Simulation summary

DFT (PBEsol) predicts that Cu2ZnO4 (I4_1/amd, tetragonal) has an energy relative to the I41/a structure of -9.33 meV/atom.
DFT (PBEsol) predicts that VNiSi (Pnma, orthorhombic) (-3% biaxial strain parallel to (010), zero out-of-plane strain) has a density of states within about 0.4 eV of the Fermi level of 0.776 states/eV per atom, an energy relative to the unstrained cell of 33.20 meV/atom and a mean in-plane stress, positive in tension of -16.03 GPa.
vdW-DF2 gives Sn4GeSiC2 (Pm) (at 8 GPa) a density of states within about 0.2 eV of the Fermi level of 0.207 states/eV per atom.
HSE06 hybrid DFT predicts that MnPt4Zn3 (Pmmm, orthorhombic) has a calculated band gap of 0.0 eV.
MACE-MPA-0+D3(BJ) (machine-learned potential) gives BaSrCa2P2O (I4mm, tetragonal) (remark: without LO-TO splitting) a highest zone-center phonon of 406 cm-1.
HSEsol gives Ti2BiSb3 (Fmm2) (+0.5% biaxial strain in the (001) plane) a density of states within about 0.2 eV of the Fermi level of 0.195 states/eV per atom.
DFT (PBEsol) predicts that SrCd2Br6 (C2/m, monoclinic) has a formation energy of -1.4 eV/atom.
HSE06 hybrid DFT gives Bi2S3 (P31c, trigonal) (under biaxial strain of -0.8% in the (0001) plane) a strain normal to the (0001) plane of 0.127 %.
When LaSb (Fm-3m) is measured, the formation enthalpy is -261.1 kJ/mol (300 K, direct-reaction isoperibol calorimetry). vdW-DF predicts that CsCl-type LaSb (Pm-3m) (remark: doubtful: it includes the strain energy of another functional's geometry) has a formation energy of -1.0 eV/atom.
r2SCAN meta-GGA gives Rh4CuAl3 (R-3m) (-0.5% uniaxial strain along [1-100]) a lattice constant c of 20.61 Å, a density of 8.857 g/cm³, a mean distance to the nearest neighbour of 2.540 Å, a shortest distance from Al to its first shell of neighbours of 2.529 Å, a longest distance from Al to its first shell of neighbours of 3.000 Å and a mean transverse strain of 0.143 %.
r2SCAN meta-GGA gives Hf3Zr2N4 (C2/m, monoclinic) (under biaxial strain of -1.2% in the (001) plane) a longest distance from N to its first shell of neighbours of 2.404 Å and a strain normal to the (001) plane of 0.925 %.
DFT-LDA predicts that Ca4FeNi2C5 (C2/m) (remark: not the ground state) has a density of states within about 0.4 eV of the Fermi level of 0.459 states/eV per atom, a spin polarisation near the Fermi level of -49.96 % and a largest spin moment on one atom of 1.919 μB.
r2SCAN meta-GGA predicts that Ti5WRe4 (P4/mmm, tetragonal) (at 4 gigapascals) has a lattice constant a of 3.090 Å, a lattice constant c of 15.58 Å, a density of 13.04 g/cm³, a mean distance to the nearest neighbour of 2.671 Å and a mean distance from the Re site to its 8 nearest neighbours of 2.671 Å.
Experiment gives unstrained MoSi2 (I4/mmm) a volume of 13.42 Å³/atom (diffraction). PET-MAD-S 1.6 (machine-learned potential) gives beta-MoSi2 (P6_222, hexagonal) (-1.5% [11-20] uniaxial strain) a volume of 13 Å³/atom.
SevenNet-0+D3(BJ) (machine-learned potential) predicts that CuS2C2O6F6 (P-1, triclinic) (-1.5% [010] uniaxial strain) has an energy relative to the unstrained cell of 0.244 meV/atom and a uniaxial stress, positive in tension of -0.425 GPa.
r2SCANh predicts that LiNbFeSn (F-43m, cubic) (under biaxial strain of +1% in the (001) plane) has a calculated band gap of 1.3 eV.
r2SCAN meta-GGA predicts that PbBi3O7 (C222_1, orthorhombic) has a density of 9.331 g/cm³, a mean distance to the nearest neighbour of 2.214 Å, a lattice constant a of 7.912 Å, a lattice constant b of 10.90 Å, a lattice constant c of 7.812 Å and a mean distance from the Pb site to its 6 nearest neighbours of 2.169 Å.
HSE12s gives TaPd6Zn (P4/mmm) (at 12 GPa) a volume of 14 Å³/atom.
r2SCAN0 predicts that FeC4O4 (Ibam, orthorhombic) (-1% [100] uniaxial strain) has a calculated band gap of 4.2 eV.
TASK predicts that HfSnS4 (P-3m1, trigonal) has an electron effective mass of 0.66 m_e.
HSE12 predicts that C12H10Cl2HgN2O4 (P-1, triclinic) has an electron effective mass of 5.02 m_e.
r2SCAN meta-GGA gives Sc4ZrNi5 (P4/mmm, tetragonal) (+1.5% shear deformation between [001] and [100]) a calculated band gap of 0.0 eV.
DFT (PBEsol) gives Rb3Ag3As2 (R-3m, rhombohedral) an electron effective mass of 0.30 m_e.
MACE-MPA-0 (machine-learned potential) predicts that Al2CuAgO4 (P-6m2, hexagonal) has a volume of 11 Å³/atom.
PET-OMat-S (machine-learned potential) gives FePdS2 (P-6m2, hexagonal) (at 4 gigapascals) a volume of 15 Å³/atom.
HSE06 hybrid DFT gives calcium ferrite-type CaAl2O4 (Pnma) (+3% biaxial strain in the (001) plane) a calculated smallest direct gap of 6.963 eV.
DFT (PBEsol) gives Co2Pt2Ni (Imm2, orthorhombic) (under biaxial strain of -1.5% in the (001) plane) a density of states within about 0.2 eV of the Fermi level of 1.124 states/eV per atom, a spin polarisation near the Fermi level of -54.70 %, a largest spin moment on one atom of 1.779 μB, an energy relative to the unstrained cell of 6.376 meV/atom and a mean in-plane stress, positive in tension of -5.424 GPa.
In experiments on SnSe (Fm-3m) at ambient pressure, the volume is 27.27 Å³/atom (diffraction). r2SCAN meta-GGA gives SnSe (I4/m, tetragonal) (at 1 gigapascals) a volume of 32 Å³/atom.
sX-LDA predicts that Ba2Sr2Se3Te (Pmmm, orthorhombic) (under biaxial strain of -1% in the (001) plane) has a calculated smallest direct gap of 2.139 eV.
Measurements on unstrained Co (A1, Fm-3m) find a band gap of 0 eV (metallic, no gap). HSE06 hybrid DFT gives beta-Co (-2% [001] uniaxial strain) a calculated band gap of 0.0 eV.
HSE06+D3(BJ) predicts that TiSnTaS6 (R3, rhombohedral) has a density of states within about 0.2 eV of the Fermi level of 0.147 states/eV per atom.
r2SCAN0 gives Rb2KCrI6 (P-3m1, trigonal) a magnetic moment of 0.3 μB/atom.